According to MACE-MPA-0 (machine-learned potential), MnPd2Ga (space group I4/mmm, #139) has a second-order elastic constant C44 of 76.79 GPa, a Poisson's ratio from the Hill-averaged bulk and shear moduli of 0.361, a polycrystalline longitudinal sound velocity of 4.636 km s⁻¹, a polycrystalline transverse sound velocity of 2.163 km s⁻¹ and a Debye temperature ΘD from the average sound velocity of 294.4 K.
At the MACE-MPA-0 (machine-learned potential) level, WAlO4 (space group Cmmm, #65) (biaxial ε∥ = +1.5%, (001) plane) (remark: doubtful: it relaxed to a cell whose proportions differ from the given one's by over 8%) shows a cell volume per atom of 10.8 A^3/atom. In the lab, unstrained WAlO4 (C2/m) shows a volume of 9.78 Å³/atom (diffraction).
At the PBEsol+U level, CsRbMnCl4Br2 (space group I-4m2, #119) shows a largest single-site spin moment (m_max) of 3.578 Bohr magnetons.
At the r2SCAN+D3(BJ) level, C2H6Br2SSe (space group P2_1/c, #14) shows a min. optical phonon freq. at Γ (imag. as negative) of 13.94 1/cm.
At the MACE-MPA-0 (machine-learned potential) level, B2PAs (space group R3m, #160) shows a cell volume per atom of 12.7 A^3/atom.
According to r2SCAN meta-GGA, Fr3RbCu4 (space group Pmmm, #47) (constrained to the Fr3RbAu4 lattice) has a bulk elastic modulus of 10 GPa.
According to HSE06+D3(BJ), Hf3Se5Te (space group R3) has a calculated Eg^dir of 1.729 eV.
According to PET-OMat-S (machine-learned potential), Nb2W3Ni (space group C2, #5) (at a pressure of 8 GPa) has a cell volume per atom of 15.8 A^3/atom.
At the HSE06@PBE level, a two-dimensional (2D) nanosheet of SnGeS3 (in-plane strain: +1%, biaxial) shows a calculated electronic band gap of 2.85 eV.
At the RPA@r2SCAN level, PtNiAl2 (space group I-4m2, #119) shows an energy relative to the Fm-3m phase of 46.18 meV atom⁻¹.
At the r2SCAN+D3(BJ) level, Cd2Al2Te5 (space group P-3m1, #164) shows a cell volume per atom of 30.7 A^3/atom.
According to PET-OMat-S (machine-learned potential), Rh2NiAl4 (space group R-3m, #166) has a min. optical phonon freq. at Γ (imag. as negative) of 97.72 1/cm.